monoclinic Ag2CdGeTe2Se2 (space group C2) (-0.75% biaxial strain in the (100) plane) was studied in DFT-r2SCAN, where its volume equals 29.0 Å³/atom.

InAl3NSb3 (space group R3m) was studied in MS0, where its volume equals 25.9 Å³/atom.

Within DFT-r2SCAN, Ag2InSnSb2 (space group R3m) (-1.5% uniaxial strain along [0001]) is found to have a volume of 25.6 Å³/atom.

Within DFT-HSE06, tetragonal Y2CoPtB (space group P4/mmm) (+3% biaxial strain in the (110) plane) is found to have a volume of 19.0 Å³/atom.

orthorhombic Ba3SSe2 (space group Immm) was studied in DFT (LDA), where its volume equals 33.3 Å³/atom.

monoclinic ordered In0.5Ga0.5Y2Sb3 (space group Cm) was studied in MACE-MPA-0 (machine-learned potential), where its volume equals 35.6 Å³/atom.

As measured, YVO4 (I41/amd) has a volume of 13.28 Å³/atom (diffraction). scheelite-type YVO4 (space group I41/a) was studied in r2SCAN+D3(BJ), where its volume equals 11.7 Å³/atom.

LaCo3Pd2 (space group Cmmm) was studied in MACE-MPA-0 (machine-learned potential), where its volume equals 16.7 Å³/atom.

orthorhombic PtPd5 (space group Cmmm) was studied in DFT-PBEsol, where its volume equals 14.6 Å³/atom.

tetragonal Cs2AuCdI (space group P4/nmm) (at 8 GPa) was studied in HSEsol+SOC, where its volume equals 30.0 Å³/atom.

Within revTPSS, cubic MgScPdCu (space group F-43m) is found to have a volume of 16.3 Å³/atom.

LaPt4Zn2 (space group I4/mmm) was studied in DFT (LDA), where its volume equals 16.7 Å³/atom.